DFT results

compound, space group, system, method, result, measured
GaAlPSb, Pmm2, -, MS0, calculated smallest direct gap 0.808 eV, -
rhombohedral LaAlO3, "R-3c, No. 167", -, PBEsol+D3(BJ), calculated smallest direct gap 3.945 eV, "band gap 5.6 eV (single crystal, optical measurement)"
Ba4Zr3PbO12, Im-3m, -, DFT-PBEsol, calculated smallest direct gap 2.435 eV, -
NiAs-type MgSe, "P6_3/mmc, No. 194", -, DFT-PBEsol, calculated smallest direct gap 2.365 eV, "MgSe (zinc blende, F-43m): band gap 4.05 eV (300 K)"
ClF, P21/c, at 3 GPa, EV93, calculated smallest direct gap 2.468 eV, -
Cd2OS, "P3m1, No. 156", -, r2SCANh, calculated smallest direct gap 0.502 eV, -
TlCdFI2, "P2_1/m, No. 11", lattice parameters set to TlCdFBr2 values, DFT-HSE06, calculated smallest direct gap 3.316 eV, -
AuSbF6, R-3, -, DFT-HSE06, calculated smallest direct gap 2.676 eV; shear modulus (Hill average) 1.00 GPa; Young's modulus (Hill average) 2.76 GPa; elastic constant C11 4.53 GPa; elastic constant C12 2.50 GPa; elastic constant C13 4.83 GPa, -